Calculated properties

At the r2SCAN meta-GGA level, Sn2Se (space group P63/mmc) shows a bulk elastic modulus of 49 GPa.
At the r2SCAN meta-GGA level, CaInI3 (space group P21/m) (remark: doubtful: it includes the strain energy of another functional's geometry) shows a relative total energy (R3m phase taken as zero) of -45.92 meV atom⁻¹.
According to r2SCAN+SOC, LaTaO4 (space group Pbca) (-1.2% biaxial strain in the (001) plane) has a volume per atom of 14 Å^3/atom. Experiment gives unstrained LaTaO4 (Pbca) a volume of 13.66 Å³/atom (diffraction).
At the TASK level, LuTaO4 (space group Cmc21) (+2% uniaxial strain along [001]) shows an average electron effective mass of 1.49 mₑ.
According to GLLB-SC, C₁₈H₁₆N₄O₂ (space group No. 2) (remark: doubtful) has an average electron effective mass of 5.83 mₑ.
According to WC, HgMg₂S₂Te (space group No. 8) (remark: doubtful) has a harmonic average of the effective mass of holes over crystal directions of 0.367 mₑ.
According to HSE06 hybrid DFT, NbLu₃O₇ (space group No. 63) has a theoretical smallest direct gap of 4.305 eV and a harmonic average of the effective mass of holes over crystal directions of 2.291 mₑ. Experimentally, NbLu3O7 (alloy, Fm-3m) has a band gap of 3.8 eV (absorption edge in optical transmission).
According to vdW-DF2, Hg₂SiTe₄ (space group No. 121) has a c33 of 38.98 GPa, a c44 of 17.65 GPa, a Poisson's ratio (Voigt–Reuss–Hill average) of 0.342, an aggregate compressional wave velocity VP of 2.678 km s⁻¹, a shear sound speed (polycrystalline) of 1.312 km s⁻¹ and a Debye temperature from elastic constants of 131.8 K.
At the r2SCAN meta-GGA level, In₂Sc₂Al₃N₇ (space group No. 139) (+1.5% (001) biaxial strain) shows a theoretical smallest direct gap of 1.188 eV.
According to r2SCAN meta-GGA, ZnRhCa₂O₆ (space group No. 12) has a density ρ of 4.943 g/cc, an average nearest-neighbor distance of 2.015 angstrom, a cell length a of 9.412 angstrom, a unit cell dimension b of 5.443 angstrom, a lattice constant c of 5.517 angstrom and a lattice parameter β (conventional cell) of 125.0 degrees.
According to DFT (PBEsol), Ag₆RbCsTe₄ (space group No. 12) has a volume per atom of 36 Å^3/atom.
According to r2SCAN meta-GGA, AlMo₃Nb₃Ta (space group No. 146) has a volume per atom of 17 Å^3/atom.
According to BEEF-vdW, ZnLi₂GeS₄ (space group No. 42) has a theoretical band-gap energy of 2.3 eV. As measured, ZnLi2GeS4 (α, orthorhombic) has a band gap of 4.07 eV.
According to r2SCAN+SOC, RhIrV₂ (space group No. 65) (shear strain of +5.4% between the [100] and [001] directions) has a mean density of states in a window of roughly ±0.2 eV centred on EF of 0.584 states/eV per atom.
At the SevenNet-0 (machine-learned potential) level, Zn₄CuIr₃ (space group No. 47) shows a ΔE relative to the I4/mmm configuration of 2.911 meV atom⁻¹.
At the DFT (PBEsol) level, Au₅Mn (space group No. 59) shows a cell length a of 3.880 angstrom, a unit cell dimension b of 8.767 angstrom, a lattice constant c of 5.843 angstrom, a density ρ of 17.37 g/cc, an average nearest-neighbor distance of 2.807 angstrom and a d_min(Mn–first shell) of 2.801 angstrom.